First-principles data

Ca3Ga2P4 (C2/c, #15), Pb-on-Ga substitution (Pb_Ga), x_Pb = 12.5% by r2SCAN+rVV10 → net spin magnetization integrated over the cell 1 Bohr magnetons, max. atomic spin moment m_s 0.117 Bohr magnetons
LaCu5 (F-43m), neutral Cu vacancy (6-fold site), 24-atom cell, La-rich by r2SCAN → formation energy 0.48 eV
AlSb (Cm), (010) surface, 6.4 Å film by WC (remark: doubtful) → density of states within about 0.2 eV of the Fermi energy 0.250 states/eV per atom
MgYPt2Si2 (P-3m1, #164) by MACE-MPA-0 (machine-learned potential) → volume per atom 17.5 Å³ per atom
Pb2GeBr6 (P-31m, #162), Sb-on-Pb substitution (Sb_Pb), site fraction 1/6 by r2SCAN+rVV10 (remark: doubtful: the cell's symmetry or starting geometry may have kept it from a lower structure) → net spin magnetization integrated over the cell 1 Bohr magnetons, max. atomic spin moment m_s 0.432 Bohr magnetons
CaTiF6 (calcium fluorotitanate) (Fm-3m, #225) by r2SCAN → volume per atom 17.6 Å³ per atom [experiment: CaTiF6 (R-3m): volume = 16.99 Å³/atom (diffraction)]
NbRhAl2 (P4/mmm), (110) surface, 8.3 Å film by r2SCAN → work function 4.39 eV
ZrHf2S (Cmcm, #63) by PBEsol → formation energy from the elements -0.86 eV/atom
Ca2NiCu (11-20) (R3m, #160), thickness t = 6.1 Å by HSE06 → work function 3.20 eV
hexagonal WSi2 (P6222), As substituting for Si, 1 in 18 by rev-vdW-DF2 → calculated HOMO-LUMO energy gap ΔE_HL 0.000 eV
Sr2HfS4 (100) (Pbam, #55), thickness t = 18.2 Å by HSE06 → EA 3.27 eV
Ti4CrGe3 (101) (I4/mcm, #140), thickness t = 4.4 Å by r2SCAN → density of states within about 0.2 eV of the Fermi energy 1.022 states/eV per atom
TaCo2B4 (010) (Immm, #71), thickness t = 7.8 Å by HSE06 → calculated bandgap 0.00 eV
Sr3Pd7In2 (C2/m, #12), neutral In vacancy (V_In), 36-atom supercell by PBEsol → density of states within about 0.4 eV of the Fermi energy 0.432 states/eV per atom
Co2Ni3 (001) (I4/mmm, #139), thickness t = 17.5 Å by PBEsol → net magnetization 1.06 μB/atom
Pa3P4 (I-43d), neutral H interstitial, 28-atom cell by HSE06 → density of states within about 0.4 eV of the Fermi energy 0.751 states/eV per atom